Computed values

When cubic Ni₂AgSn in F4̄3m is calculated with MACE-MPA-0 (machine-learned potential), the V/N is 15.1 A^3/atom.
We ran PBE on rhombohedral BVSi₂ in R3m (pressure: 8 GPa) and found that its V/N is 11.9 A^3/atom.
When hexagonal Pd₂Ni₂GeSi in P6̄m2 is calculated with r2SCAN, the V/N is 13.0 A^3/atom.
We ran PET-OMat-S (machine-learned potential) on monoclinic hafnium oxide in P2₁/c (under biaxial strain of -1% in the (001) plane) and found that its V/N is 11.5 A^3/atom. In the lab, unstrained HfO2 (P21/c) shows a volume of 11.53 Å³/atom (diffraction).
When tetragonal SiGe in I4̄m2 is calculated with PBE, the V/N is 17.3 A^3/atom.
We ran EAM (force field) on tetragonal copper dialuminide (CuAl₂) in I4/mmm (under biaxial strain of -1.2% in the (001) plane) and found that its V/N is 13.3 A^3/atom. In experiments on unstrained CuAl2 (I4/mcm), the volume is 14.96 Å³/atom (diffraction).
We ran PBE+D3(BJ) on monoclinic HfZrS₄ in P2/m (under biaxial strain of +2% in the (100) plane) and found that its V/N is 22.4 A^3/atom.
We ran PBEsol on cubic magnesium plumbide (Mg₂Pb) in Fm3̄m and found that its V/N is 26.6 A^3/atom. Experiment gives it a volume of 26.62 Å³/atom (diffraction).
When trigonal CrTiNbN₃ in P3m1 (under biaxial strain of -2% in the (0001) plane) is calculated with PET-OMat-S (machine-learned potential), the V/N is 9.6 A^3/atom.
When orthorhombic Sr₂ZrSnO₆ in Pmm2 is calculated with SevenNet-l3i5 (machine-learned potential), the V/N is 14.4 A^3/atom.
When monoclinic PtNi₃GeSi₃ in Pm (uniaxial [100] strain of -1.5%) is calculated with LDA, the V/N is 12.7 A^3/atom.
When monoclinic Pb₃GeO₄ in Cm is calculated with rev-vdW-DF2, the V/N is 18.0 A^3/atom.
We ran PBEsol on HfZrCrN3 in I4mm and found that its V/N is 10.8 A^3/atom.
When NiSb in F-43m is calculated with PET-OMat-S (machine-learned potential), the V/N is 23.0 A^3/atom. In the lab, NiSb (P63/mmc) shows a volume of 17.22 Å³/atom (diffraction).
We ran PBE on CsCl-type nickel monoaluminide and found that its V/N is 12.1 A^3/atom. In the lab, NiAl (Pm-3m) shows a volume of 11.96 Å³/atom (diffraction).
When orthorhombic CsCdClI₂ in Pmmm (under biaxial strain of -0.5% in the (010) plane) is calculated with PBE, the V/N is 38.8 A^3/atom.